Al3PAsSb in Cm | PBEsol | calculated band gap: 0.77 eV
TaSiC2 in P63mc, pressure: 5 GPa | WC | calculated band gap: 0.00 eV
InTe in P-6m2 | PBE+D3(BJ) | calculated band gap: 0.19 eV [expt.: InTe (tetragonal TlSe-type, I4/mcm): band gap = 0.4 eV (77 K, scanning tunnelling spectroscopy)]
ordered ReS1.5Se0.5 in Pm | SCAN | calculated band gap: 0.00 eV
HfSiO in P4/nmm | RPBE | calculated band gap: 0.00 eV
wurtzite MgO in P63mc, at 1.5 GPa | GW (G0W0@PBE) | calculated band gap: 5.74 eV [expt.: MgO (Fm-3m) at ambient pressure: band gap = 7.7 eV (approximate)]
ordered W0.5Mo0.5PI in Pmc21, uniaxial strain ∥ [001]: +1% | LDA | calculated band gap: 0.00 eV
ordered Ga0.5In0.5BN2 in Cm | PBE0 | calculated band gap: 3.94 eV
ordered Mg0.5Hg0.5Se in Pm, (001) biaxial strain, ε = +0.5% | LDA | calculated band gap: 0.48 eV
FeOsSb3As in Pm, uniaxial strain ∥ [010]: +3% | PBEsol | calculated band gap: 0.00 eV
ZrHfLaKO6 in I-4 | SCAN | calculated band gap: 4.39 eV
Sr2OI2 in Cmmm, on the lattice of Ba2OI2 | HSE06 | calculated band gap: 3.24 eV
ScInAlN3 in P3m1, -1% biaxial strain in the (0001) plane | PBEsol | calculated band gap: 1.55 eV
W2Ta3C5 in C2/m, (001) biaxial strain, ε = -4.5% | PBEsol | calculated band gap: 0.00 eV
In2Sc2YN5 in R3m | PBE | calculated band gap: 0.70 eV
α-HgI2 | PBEsol+D3(BJ) | calculated band gap: 0.99 eV [expt.: band gap = 2.13 eV (tetragonal, 298 K)]
AuCoMoTi in P4mm, (001) biaxial strain, ε = +1.6% | PBEsol | calculated band gap: 0.00 eV
AgY2KO4 in C2/m | revPBE | calculated band gap: 2.23 eV
NiCo2Si6 in Cmmm | PBEsol | calculated band gap: 0.00 eV
SiWO5 in Pm | PBEsol | calculated band gap: 2.59 eV
NiCoRuSi6 in I4mm, pressure: 3 GPa | rVV10 | calculated band gap: 0.00 eV
ordered In0.5Sc0.5N in P3m1, ordered, space group P3m1, 12% unlike pairs | PBEsol | calculated band gap: 0.64 eV
InGaN2 in P3m1, -1% uniaxial strain along [11-20] | HSE06@PBE | calculated band gap: 1.33 eV [expt.: In0.5Ga0.5N (alloy, wurtzite, P63mc): band gap = 1.75 eV (film, 295 K, optical absorption)]
ordered Mg0.375Zn0.625Te in Pmm2, ordered, space group Pmm2, 54% unlike pairs | rSCAN | calculated band gap: 1.96 eV
TaNbP2 in P1, Imm2 order | HSEsol (remark: doubtful: the step to a band edge, which was taken from another method's bands, may not hold here) | calculated band gap: 0.00 eV
Ga2S2Se in P-3m1, same cell size and shape as Al2S2Se | HSE06 | calculated band gap: 0.00 eV
PbSiO4 in F-43m | PBE (remark: doubtful) | calculated band gap: 0.69 eV
NbCrS4 in P-6m2, (0001) biaxial strain, ε = +0.5% | rev-vdW-DF2 (remark: doubtful) | calculated band gap: 0.00 eV
MgZn3O4 in I-42m, +3% biaxial strain in the (001) plane, other dimensions held | PBEsol | calculated band gap: 1.11 eV [expt.: Mg0.25Zn0.75O (alloy, wurtzite, P63mc): band gap = 3.8 eV (film, 300 K, optical absorption)]
1T-SnSe2 in P-3m1 | HSE06 | calculated band gap: 0.83 eV [expt.: band gap = 1.0 eV (CdI2 type (C6), indirect)]
Mg2BaSb2 in P-3m1 | GW (G0W0@LDA) | calculated band gap: 1.37 eV
scheelite-type MoSrO4 | HSE06@PBE | calculated band gap: 5.52 eV